{"formula": "CuFeSe2", "sg": "P3m1, no. 156", "case": "-0.75% biaxial strain parallel to (0001)", "xc": "PET-OMat-S (machine-learned potential)", "V/N [Å^3/atom]": 21, "experiment": "unstrained CuFeSe2 (P-42c): volume 21.12 Å³/atom (diffraction)"}
{"formula": "RuFe", "sg": "Pm-3m, no. 221", "xc": "WC", "near-Fermi-level density of states (DOS, window half-width ≈ 0.2 eV) [states/eV per atom]": 1.279, "average Fermi velocity [10⁵ m/s]": 4.065, "degree of spin polarisation around E_F [%]": -21.35, "highest spin magnetic moment among all atomic sites [Bohr magnetons]": 2.360}
{"formula": "Ge5C7", "sg": "P3m1, no. 156", "case": "P = 2 GPa", "xc": "rVV10", "V/N [Å^3/atom]": 12}
{"formula": "FeCo7", "sg": "P-6m2, no. 187", "xc": "GGA-PBEsol", "V/N [Å^3/atom]": 10}
{"formula": "tetradymite-type Sb2SeTe2", "xc": "SevenNet-l3i5+D3(BJ) (machine-learned potential)", "V/N [Å^3/atom]": 30, "experiment": "volume 30.32 Å³/atom (302 K, diffraction)"}
{"formula": "NaFeO2", "sg": "C2/m, no. 12", "case": "+1% biaxial strain in (100), no Poisson relaxation", "xc": "SCAN", "net spin moment [μB/atom]": 0.0, "experiment": "unstrained NaFeO2 (R-3m): saturation moment per atom 1.25 μB (in a saturating field, pulsed-field magnetization to 25 T)"}
{"formula": "TiNbO4", "sg": "I-4m2, no. 119", "xc": "r²SCAN", "near-Fermi-level density of states (DOS, window half-width ≈ 0.2 eV) [states/eV per atom]": 0.425, "degree of spin polarisation around E_F [%]": 78.50, "highest spin magnetic moment among all atomic sites [Bohr magnetons]": 0.506, "relative energy E_rel (reference: I41/a structure) [meV per atom]": -82.95}
{"formula": "ordered Cs1.5Rb0.5LiInBr6", "sg": "R3m, no. 160", "xc": "r²SCAN", "average electron effective mass [m0]": 0.60}
{"formula": "CoPd", "sg": "R-3m, no. 166", "case": "same cell size and shape as CoCu", "xc": "GGA-PBE", "mean distance to the closest neighbouring atom [Å]": 2.496, "mean Pd-site bond distance (CN = 12) [Å]": 2.530}
{"formula": "NbMn2", "sg": "P63/mmc, no. 194", "xc": "LAK", "remark": "doubtful: it includes the strain energy of another functional's geometry", "enthalpy of formation [eV/atom]": 0.5, "experiment": "formation enthalpy -45.2 kJ/mol (at 298 K, by drop calorimetry)"}
{"formula": "Sr2ScTaO6", "sg": "P4/mmm, no. 123", "case": "+5.4% [110]/[001] shear strain", "xc": "GGA-PBE", "elastic strain energy [meV per atom]": 8.356, "shear stress τ [GPa]": 3.728}
{"formula": "ordered Cd0.5Zn0.5Te", "sg": "P3m1, no. 156", "case": "+1% biaxial strain in (0001), no Poisson relaxation", "xc": "r2SCAN0", "calculated band-gap energy [eV]": 2.4}